First-principles data

crystal; space group; case; method; result; measured
TlLaO3; P21/m; -; DFT-HSE06; computed least direct gap 2.82 eV; -
Ag2In2GeS6; Cc; gap: G0W0, wavelength: 589, thickness: 500; an independent-particle absorption spectrum (r2SCAN+rVV10, shifted to G0W0's gap); "computed height of the onset of absorption above the band gap 0.25 eV; refractive index at 589 nm 2.58; birefringence at 589 nm 0.049"; -
MnNi2P2; I4/mmm; -; r2SCAN+rVV10; net moment 0.00 μB per atom; -
MgHf5Te2; I4/mcm; no spin; r2SCAN+rVV10; volume 21.1 Å³ per atom; -
D03 YMg3; -; -; DFT-r2SCAN; "density 2.76 g/cm³; energy above competing phases -10 meV/atom; states at Fermi level 0.45 per eV per atom"; -
LuRuO4; C2/c; -; DFT-r2SCAN; volume 11.4 Å³ per atom; -
Cu3HfTe3I; R3m; -; r2SCAN+rVV10; net moment 0.00 μB per atom; -
Ca2Si; Fm-3m; -; DFT-r2SCAN; net moment 0.00 μB per atom; -
LiCdI3; R3m; -; r2SCAN+rVV10; "computed excess of a free layer's least direct gap over its band gap 0.28 eV; depth of a free layer's highest filled level below the vacuum's 6.42 eV; step in the vacuum level across a free layer 1.56 eV; computed excess of a free layer's band gap over the crystal's -0.28 eV; net moment of a free layer 0 μB per nm²"; -
KAgZnTe2; Cmme; -; r2SCAN+rVV10; computed band gap 1.73 eV; -
LuNbO4; I41/amd; -; DFT-r2SCAN; energy of formation -3.29 eV per atom; -
La4GeTeS2Br2; R3m; -; DFT-HSE06; computed least direct gap 0.99 eV; -
PbZnIn2Se4; I222; -; r2SCAN+rVV10; volume 24.8 Å³ per atom; -
Sr2Mn4GeP3; P3m1; -; DFT-r2SCAN; energy of formation -0.81 eV per atom; -
TlPS3; Immm; -; DFT-PBE; energy of formation -0.34 eV per atom; -
Ta3Ni20B6; Fm-3m; -; DFT-r2SCAN; "density 10.24 g/cm³; energy above competing phases -22 meV/atom; cohesive energy 5.69 eV/atom; states at Fermi level 0.63 per eV per atom"; -
NiCoTe2; P-3m1; -; DFT-r2SCAN; net moment 0.00 μB per atom; -
YCuPb; P63mc; -; DFT-r2SCAN; volume 22.4 Å³ per atom; -
Mn3Ga; Pm-3m; -; DFT-r2SCAN; energy of formation -0.12 eV per atom; -
V2ON; R-3m; -; DFT-PBE; volume 9.3 Å³ per atom; -
Rb2S2; P-62m; -; r2SCAN+rVV10; volume 33.8 Å³ per atom; Rb2S2 (R-3m): volume 39.38 Å³/atom (diffraction)
Lu2CSe; R-3m; -; r2SCAN+rVV10; volume 18.3 Å³ per atom; -
Mg2Ni3O8; C2/m; -; r2SCAN+U; net moment 0.00 μB per atom; -
Sr2PO3F3; Cc; -; DFT-HSE06; computed band gap 7.05 eV; -